Calculated properties

As measured, ScAl3 (Pm-3m) has a formation enthalpy of -174 kJ/mol (L12 ordered cubic, 300 K). Within B3LYP, L12 ScAl3 (space group Pm-3m) is found to have a ΔHf of -0.52 eV per atom.
Within r²SCAN, C15 LuAl2 is found to have a ΔHf of -0.54 eV per atom.
When Ca2ZnSi2O7 (P-421m) is measured, the static permittivity is 11 (polycrystal, microwave measurement). Within r²SCANh, Ca2ZnSi2O7 (space group P-421m) is found to have a static k value of 10.5.
double perovskite Ba2CoWO6 was studied in r²SCAN, corrected for spin-orbit coupling, where its ΔHf equals -2.61 eV per atom.
As measured, WSi2 (I4/mmm) has a = 3.212, c = 7.88 Å (tetragonal). Within PBE+D3, tetragonal WSi2 is found to have an a-axis lattice constant of 3.193 Å and a lattice constant c of 7.797 Å.
In experiments on NiCO3 (R-3c), the volume is 8.98 Å³/atom (diffraction). gaspéite (NiCO3) was studied in DFT-LDA, where its cell volume per atom equals 8.3 Å³ per atom.
SrIn2As2 (space group P63/mmc) was studied in HSEsol, where its isotropic modulus of rigidity equals 34.8 GPa, its polycrystalline elastic modulus E equals 85.8 GPa, its isotropic Poisson ratio ν equals 0.234, its c11 equals 103 GPa, its c12 equals 30.0 GPa and its c13 equals 29.8 GPa.
As measured, MgWO4 (P2/c) has a band gap of 4.95 eV (77 K, excitation threshold of thermally stimulated luminescence). Within HSE, wolframite-type MgWO4 is found to have a calculated band gap of 4.95 eV.
chalcopyrite AgGaTe2 was studied in BLYP (remark: without LO-TO splitting), where its ω_max(Γ) equals 174 cm⁻¹.
As measured, Ce3Al (P63/mmc) has a volume of 29.27 Å³/atom (diffraction). Within HSE, alpha-Ce3Al is found to have a cell volume per atom of 30.2 Å³ per atom.
In the lab, KOH (P21/c) shows a = 5.947 Å (77 K, neutron powder diffraction, on the paper's own axes). Within HSE06+D3, KOH (space group P21/c) is found to have an a-axis lattice constant of 5.513 Å, a unit cell dimension b of 3.900 Å, a lattice constant c of 7.759 Å and a unit-cell angle β of 110.79 degrees.
EuIr2Si2 (space group I4/mmm) was studied in r²SCAN+rVV10, corrected for spin-orbit coupling, where its ΔHf equals -1.04 eV per atom.
When SrMg3SiN4 (I41/a) is measured, a = 11.495, c = 13.512 Å (293 K, diffraction). SrMg3SiN4 (space group I41/a) was studied in PBE+D3, where its a-axis lattice constant equals 11.483 Å and its lattice constant c equals 13.518 Å.
As measured, CaAl2 (Fd-3m) has a formation enthalpy of -100 kJ/mol. MgCu2-type CaAl2 was studied in PET-OMATPES (a learned potential that was trained on r²SCAN), at its own relaxed structure and not DFT's, where its ΔHf equals -0.35 eV per atom.
Measurements on Co2TiGa (Fm-3m) find a = 5.848 Å (L2_1). Within BLYP, L21 Co2TiGa is found to have an a-axis lattice constant of 5.912 Å.
Measurements on Ba2B6O9(OH)4 (P21) find a volume of 9.86 Å³/atom (296 K, diffraction). Ba2B6O9(OH)4 (space group P21) was studied in r²SCAN0, where its cell volume per atom equals 9.8 Å³ per atom.